DFT results

crystal; symmetry; method; remark; cell volume per atom [A^3/atom]; measured
Hf2ZrSe6; C2/m; PET-MAD-S 1.6+D3(BJ) (machine-learned potential); -; 25.2; -
Co2SiGe; P21; LDA; -; 11.1; -
Si2GeO6; C2; RPBE; -; 14.3; -
ScGaAlN3; P3m1; PBE; -; 9.9; -
paraelectric lithium metatantalate; -; MACE-MPA-0 (machine-learned potential); -; 11.0; LiTaO3 (R3c): volume 10.56 Å³/atom (diffraction)
N-phase sodium niobium oxide; -; PBE; -; 12.3; volume 11.93 Å³/atom (84 K, diffraction)
Ti2GeO6; C2; PBEsol; -; 16.7; -
BaPbS2O8; Pmc21; MACE-MPA-0 (machine-learned potential); -; 14.9; -
L10 FeNi; P4/mmm; MACE-MPA-0 (machine-learned potential); -; 11.4; volume 11.49 Å³/atom (diffraction)
In5GaAs2P4; P1; PBEsol; -; 25.3; -
wolframite nickel(II) tungstate; -; PBEsol; not the ground state; 10.4; volume 10.65 Å³/atom (diffraction)
Nb2WV3C3; R3; PBEsol; -; 12.0; -
Sc4AlInN6; C2/m; PBE; -; 11.3; -
HfZr2CN2; P-3m1; PBEsol; -; 12.0; -
In2GaSb3; I-4m2; PET-OMat-S (machine-learned potential); -; 34.3; -
alpha-Sr2VO4; I4/mmm; MACE-MPA-0 (machine-learned potential); -; 13.7; volume 13.22 Å³/atom (diffraction)
Pt3Rh5; I4/mmm; PET-OMAD-S (machine-learned potential); -; 14.0; -
Al2GaP2As; Imm2; PBE; -; 21.9; -
Sn2SiGeO8; P1; PBEsol; -; 18.1; -
cadmium pyrovanadate; C2/m; r2SCAN; -; 14.2; Cd2V2O7 (P-1): volume 12.79 Å³/atom (296 K, diffraction)
iron sulfarsenide; P21/c; PET-MAD-S 1.6 (machine-learned potential); -; 14.2; volume 14.62 Å³/atom (diffraction)
Ga4P3As; Amm2; PBE; -; 21.5; -
Zr4CuAuSe8; F-43m; PBEsol; -; 23.3; -
K9Te3HF2; P-3m1; PET-MAD-S 1.6 (machine-learned potential); -; 29.1; -